First-principles data

- WSTe (P-6m2): r2SCAN+D3(BJ) calculated HOMO-LUMO gap 0.000 eV
- Hf2Ge (I4/mcm), vanadium-on-germanium substitution, 1 of 8 replaced: r2SCAN a 6.583 Å, length of lattice vector c 5.337 Å, ⟨d_NN⟩ (dopant site, 10-fold coordination) 2.775 Å, relative variation of the volume per atom 0.430 %
- zinc silicate-I, magnesium-on-zinc substitution (Mg_Zn) (site 2 of 2), 1 of 12 replaced: HSE06 (remark: doubtful: it includes the strain energy of another functional's geometry) ΔE_sub -2.59 eV
- TiCuAl(11-20) (P-6m2), d_slab = 6.3 Å: r2SCAN electron work function 4.43 eV
- In2Ga2PAs3 (C2), neutral arsenic-site vacancy (V_As) (site 1 of 2), 32-atom cell, chemical potentials of the pure elements: LDA (remark: doubtful: it includes the strain energy of another functional's geometry) E_form 2.71 eV
- HfZrTiS6, chlorine-on-sulfur substitution (Cl_S) (next to 2 Hf and 1 Zr) in a sheet, 8.33% Cl doping: PBEsol (remark: doubtful) net spin magnetic moment per cell 0.333 μB, maximum spin magnetic moment on a single atom 0.108 μB
- ZnInGa, (001) film, thickness t ≈ 12 Å (ordered-cell indices), Al substitution at the outermost Ga sites: HSE03 (remark: doubtful) D(E) averaged from about 0.2 eV below to about 0.2 eV above E_F 0.322 states/eV per atom
- Ba2LaSbO6 (C2/m), germanium-on-antimony substitution (Ge_Sb), 1 of 4 replaced: r2SCAN a 10.51 Å, unit cell dimension b 6.062 Å, length of lattice vector c 6.132 Å, ⟨d_NN⟩ (dopant site, 6-fold coordination) 1.923 Å, relative variation of the volume per atom -1.214 %
- Ca2Bi3(100) (C2/m), d_slab = 12.0 Å: r2SCAN electron work function 4.25 eV
- Pd2Cu3 (C2/m): AM05 D(E) averaged from about 0.4 eV below to about 0.4 eV above E_F 0.414 states/eV per atom
- YbPtGe (Pnma): HSE06 calculated bandgap energy 0.00 eV [observed: band gap = 0 eV (a metal, no gap)]
- Rh3Ga(111) (Pm-3m), d_slab = 13.1 Å: HSE06 (remark: doubtful: it includes the strain energy of another functional's geometry) surface energy 1.67 J/m^2
- Fe5Ni7(100) (C2/m), d_slab = 5.3 Å: r2SCAN electron work function 4.60 eV
- Zn8CdSe9 (Cm), two solute atoms near each other: rVV10+U (remark: doubtful: it includes the strain energy of another functional's geometry) E_int of the pair (< 0 for attraction) 0.087 eV
- Hg2Zn2S3Te (Pm), antimony-on-sulfur substitution (Sb_S) (site 3 of 6), 1 of 12 replaced: r2SCAN (remark: doubtful) ΔE_sub 1.47 eV
- MgPd3In3 (R-3m), neutral palladium-site vacancy (V_Pd), 28-atom cell, chemical potentials of the pure elements: PET-OMat-S (machine-learned potential) E_form 1.15 eV